HSE06+D3 run on germanium tetrafluoride (space group I-43m) finished: average volume per atom = 16.4 A^3/atom [expt.: volume = 16.50 Å³/atom (diffraction)]